Calculated properties

Zr₂Pd₃Ag [P4mm] / DFT-r2SCAN / ΔE_f: -0.66 eV per atom
ZrTiSi [P6̄2m] / PET-MAD-S 1.6 (machine-learned potential) / minimum optical phonon frequency ω_min at the Γ point (imaginary modes negative): 141.6 cm^-1
MoPt₂Cu [P4/mmm] / RPA@PBEsol (remark: doubtful: it includes the strain energy of another functional's geometry) / ΔE_f: -0.30 eV per atom
Li₂LaYSe₄ [P2/m] / DD-PBE0 / computed E_g: 2.62 eV
Sc₂CoRu₂Ir [C2/m] / DFT-r2SCAN / total magnetic moment per atom: 0.26 μB/atom
GdYMn₂Fe₂Si₄ [C222] / DFT-PBEsol / mass density: 6.454 g/cm^3 / average nearest-neighbor distance ⟨d_NN⟩: 2.445 angstrom / cell parameter a: 5.447 angstrom / length of lattice vector b: 10.06 angstrom / cell length c: 5.446 angstrom / mean nearest-neighbour (NN) distance of yttrium for a coordination number of 16: 3.081 angstrom
Ti2Cr [Cmcm], at 8 GPa / DFT (LDA) / volume per atom: 13.4 Å³ per atom
Be2Hg2STe3 [Pmm2] / WC / computed E_g: 0.18 eV
M-YTaO₄ [C2/c] / DFT-PBEsol / volume per atom: 12.1 Å³ per atom; vs experiment: YTaO4 (P2/c): volume 12.25 Å³/atom (diffraction)
SrZn₄ [I4/mmm] / SevenNet-l3i5 (machine-learned potential) (remark: without LO-TO splitting) / maximum zone-center phonon frequency (no LO-TO splitting): 206 cm^-1
CrFe₄Ni [F4̄3m] / r2SCAN+rVV10 / computed E_g: 0.00 eV
Mg₂NiAu₄ [I4/mmm] / DFT-HSE06 / ΔE_f: -0.32 eV per atom